First-principles data

Crystal  Space group  Case  observed  Functional  Volume [Å³ per atom]
TaNbCuAl3  R3m, No. 160  [1-100] axis strained uniaxially by +1%  -  HISS  14.9
LaPdGaAl2  Imm2  -  -  PBEsol  19.8
orthorhombic potassium niobate  -  biaxial ε_∥ = -2.4%, (001) plane  unstrained KNbO3 (Amm2): volume 12.94 Å³/atom (diffraction)  WC  12.5
Na3Li2InO4  C2  -  -  vdW-DF-cx  14.3
Re5Ga  Cmmm  -  -  PBEsol  14.5
Y4Hf3ZrSb4  C2/m, No. 12  -  -  PET-OMat-S (machine-learned potential)  25.1
ZrPd2In  P6_3/mmc, No. 194  -  -  r2SCAN  18.6
ScInW2N6  Pm, No. 6  biaxial ε_∥ = -2%, (100) plane  -  LDA  13.5
alpha-rhombohedral boron  -  -  volume 7.32 Å³/atom (diffraction)  r2SCAN  7.2
WMoPt2  Pmm2, No. 25  -  -  r2SCAN  15.2
stannite Cu2ZnGeSe4  I-42m  -  volume 21.73 Å³/atom (diffraction)  HSE06  22.1
A15 Ta3Au  -  biaxial ε_∥ = +1%, (001) plane  unstrained Ta3Au (Pm-3n): volume 17.78 Å³/atom (diffraction)  PBEsol  17.6
InAlN2  I-42d, No. 122  [001] axis strained uniaxially by -1.5%  -  r2SCAN  12.7
NbRu2Al  Fm-3m  -0.8% uniaxial strain along [001]  unstrained NbRu2Al (Fm-3m): volume 14.43 Å³/atom (diffraction)  r2SCAN+SOC  14.5
titanium dioxide  C2/m, No. 12  -  TiO2 (P42/mnm): volume 10.39 Å³/atom (diffraction)  PET-OMAD-S (machine-learned potential)  11.6
Ca3Hf2ZrO9  Cmmm, No. 65  -  -  r2SCAN  13.7
Ni3PdCd8  Pm-3m, No. 221  -  -  PBEsol  19.2
CaY2GeO6  R-3, No. 148  -  -  MS1  12.8
CuHf2As3  P-4m2, No. 115  -  -  r2SCAN  18.0
FrAlO2  Fd-3m  -  -  PET-MAD-S 1.6+D3(BJ) (machine-learned potential)  17.3
SrH2PbO2Br2  Cm, No. 8  -  -  PBEsol+D3(BJ)  18.0
Hf2ZrIr6Pt3  C2/m, No. 12  biaxial ε_∥ = +1.5%, (001) plane  -  HSEsol  15.4
vanadium digermanide  Fddd, No. 70  -  -  PET-OMAD-S (machine-learned potential)  14.2
W2Ru3Ir3  Amm2, No. 38  -  -  r2SCAN+SOC  14.2